Calculated properties

At the DFT (LDA) level, trigonal PbBr2 [P-3m1] shows a volume of 32 Å³/atom. In the lab, PbBr2 (Pnma) shows a volume of 30.32 Å³/atom (diffraction).

At the DFT (PBEsol) level, IrMn [C2/m] (+1.5% biaxial strain in the (001) plane) shows a volume of 13 Å³/atom. When unstrained IrMn (P4/mmm) is measured, the volume is 13.53 Å³/atom (diffraction).

According to DFT (PBE), tetragonal GaKF4 [I4/mcm] has a volume of 16 Å³/atom. As measured, GaKF4 (Pnma) has a volume of 14.56 Å³/atom (diffraction).

At the DFT (PBE) level, monoclinic VNiNa2O4 [C2/m] shows a volume of 11 Å³/atom.

According to revPBE, B1 LaP has a volume of 28 Å³/atom. Experimentally, it has a volume of 27.34 Å³/atom (diffraction).

At the rev-vdW-DF2 level, MoReS4 [R3m] shows a volume of 18 Å³/atom.

According to PET-MAD-S 1.6 (machine-learned potential), hexagonal AgSrAs [P63/mmc] has a volume of 25 Å³/atom. In experiments on it, the volume is 24.55 Å³/atom (diffraction).

At the DFT (PBE) level, Ga4SeS3 [Pm] (remark: doubtful: it relaxed to a cell whose proportions differ from the given one's by over 8%) shows a volume of 25 Å³/atom.